Computed values

When Cl7TlY2 [P2_1/c] is calculated with HSE06, the theoretical band gap is 5.5 eV.
When Ge2MnO6 [Pbcn] is calculated with r²SCAN, the largest atomic magnetic moment is 2.45 μ_B, the saturation magnetisation μ_0M_s is 0.00 T and the magnetic energy difference ΔE = E_other − EFM (lowest-energy other order) is -4 meV per magnetic atom.
We ran HSE06 on BaSr2BiI3 [P4/mmm] and found that its theoretical band gap is 1.4 eV.
We ran r²SCAN+rVV10 on AgTaS2 [P63mc] and found that its mass density is 8.22 g/cm³, its decomposition energy ΔEd (compound minus competing phases) is 48 meV atom⁻¹, its cohesion energy is 5.29 eV per atom and its DOS at EF is 0.07 per eV per atom.
When HgLi2O4Si [Pmn2_1] is calculated with r²SCAN, the net magnetization is 0.0 μB/atom.
When ZnSn2O5 [Cmcm] is calculated with r²SCAN, the mass density is 6.08 g/cm³, the decomposition energy ΔEd (compound minus competing phases) is 85 meV atom⁻¹ and the cohesion energy is 4.50 eV per atom.
When La2Ni3 [Cmcm] is calculated with r²SCAN, the modulus of rigidity is 18 GPa and the E-modulus is 49 GPa.
We ran HSE06 on α-MoTe2 and found that its theoretical smallest direct band-gap energy Eg,dir is 1.41 eV. Experiment gives it a smallest direct gap of 1.06 eV (roughly, as the A exciton's energy, at an unstated temperature, by spectroscopic ellipsometry, on exfoliated multilayer flakes).
We ran r²SCAN+rVV10 on Al2MgP4Si [Pmn2_1] and found that its mass density is 2.32 g/cm³, its decomposition energy ΔEd (compound minus competing phases) is 7 meV atom⁻¹ and its cohesion energy is 4.17 eV per atom.
When Al2Co3Ga4Ir2(01-11) surface [P-3m1] (NSP calculation) is calculated with PBEsol, the γ_surf is 1.9 J m-2.
When wurtz-stannite Ag2CdGeS4(010) surface is calculated with r²SCAN, the γ_surf is 0.2 J m-2.
We ran PBEsol on bixbyite Al2O3 (compare: structure) and found that its electronic band gap from the PBE functional revised for solids (PBEsol) is 5.31 eV. Experiment gives Al2O3 (phase not stated) a band gap of 9.0 eV.
When Ge8IrPt7Ti8 [Pm] is calculated with r²SCAN, the average volume per atom is 16 A^3/atom.
We ran r²SCAN on InO3Y(110) surface [Pnma] and found that its γ_surf is 1.5 J m-2.
We ran DD-r²SCANH with spin-orbit coupling on AsCsSe2 [C2/c] and found that its theoretical band gap is 3.2 eV.
We ran r²SCAN+rVV10 on As2STe2 [R-3m] and found that its enthalpy of formation is 0.0 eV per atom.
We ran r²SCAN on CuS2Sc [C2/m] and found that its mass density is 3.95 g/cm³, its decomposition energy ΔEd (compound minus competing phases) is -30 meV atom⁻¹ and its cohesion energy is 4.95 eV per atom.
We ran r²SCAN+rVV10 on As2GaRu3 [Pnma] and found that its mass density is 9.85 g/cm³, its decomposition energy ΔEd (compound minus competing phases) is 65 meV atom⁻¹, its cohesion energy is 5.16 eV per atom and its DOS at EF is 0.50 per eV per atom.
When BiLa6O12Y [R-3] is calculated with evGW0, the theoretical band gap is 5.0 eV.
When Al3N4Ta(10-11) surface [P6_3mc] is calculated with r²SCAN (remark: may be polar), the γ_surf is 2.2 J m-2.
We ran r²SCAN+rVV10 on Cu2Nb2SSe3 [P2_12_12_1] and found that its mass density is 6.72 g/cm³, its decomposition energy ΔEd (compound minus competing phases) is 40 meV atom⁻¹ and its cohesion energy is 4.90 eV per atom.
We ran r²SCAN on LaGd5Al6O18 [P321] (remark: the magnetic order is undecided) and found that its net magnetization is 0.2 μB/atom.
When a neutral Bi vacancy in Bi2SnS4 [R-3m] (Bi-rich) is calculated with r²SCAN, the E_f is 2.0 eV.
When ReOs [Pmma] is calculated with r²SCAN, the average volume per atom is 14 A^3/atom.